DFT results

formula, symmetry, case, observed, theory, result
HfZr3O8, C2/m, -, -, optB88-vdW, calculated band-gap energy 3.75 eV
sphalerite (ZnS), -, "(110)-oriented surface, film thickness 11.4 Å", "electron affinity 3.8 eV ((110) face, photoemission ionisation energy minus band gap)", PBE0@PBE, CBM depth below vacuum 2.99 eV
InGaAl2O6, R3, -, -, DFT-LDA, enthalpy of formation -2.67 eV per atom
MgCdZn6O8, "Imm2, no. 44", -, -, MACE-MPA-0 (machine-learned potential), compression modulus 105 GPa
Cd2HgSTe2, "Imm2, no. 44", "(010)-oriented surface, film thickness 8.9 Å", -, DFT-LDA, CBM depth below vacuum 4.34 eV
GeSe2, "I-42d, no. 122", "(110)-oriented surface, film thickness 15.0 Å", -, LAK, CBM depth below vacuum 4.59 eV
ordered PdTe1.25Se0.75, "R3, no. 146", -, -, PET-OMAD-S (machine-learned potential), enthalpy of formation -0.29 eV per atom
BeCo, Pm-3m, "(110) surface, 7.3 Å film", -, DFT (PBEsol), work function Φ 4.97 eV
α-WSi2, -, "(101)-oriented surface, film thickness 5.9 Å", -, PET-OMat-S (machine-learned potential), γ_surf 2.14 J/m²
MgV2O6, "C2/m, no. 12", "(010)-oriented surface, film thickness 3.5 Å", -, DFT (PBE), γ_surf 0.27 J/m²
NiAs-type TiAs, "P63/mmc, no. 194", "(11-20)-oriented surface, film thickness 5.4 Å", -, DFT (PBEsol), γ_surf 1.71 J/m²
1T-HfS2, P-3m1, "sheet, 1 layer", -, PBE+D3(BJ), ionization energy 6.33 eV
ZrTa4C5, "Immm, no. 71", "(010)-oriented surface, film thickness 6.8 Å", -, DFT (PBE), γ_surf 1.49 J/m²
GaAlAsP, "Cm, no. 8", -, -, r2SCAN meta-GGA, length of lattice vector a 6.821 Å; b lattice parameter 11.81 Å; lattice constant c 6.819 Å; volumetric mass density 3.897 g/cc; average distance from each atom to its closest neighbor 2.389 Å; interaxial angle β in the conventional cell 109.5 °
ordered Ga0.5Al0.5Te, "P3m1, no. 156", -, -, PET-MAD-S 1.6+D3(BJ) (machine-learned potential), enthalpy of formation -0.45 eV per atom
vacancy-ordered double perovskite Rb2WCl6, -, "(111)-oriented surface, film thickness 5.7 Å", -, DFT (PBEsol), work function Φ 3.95 eV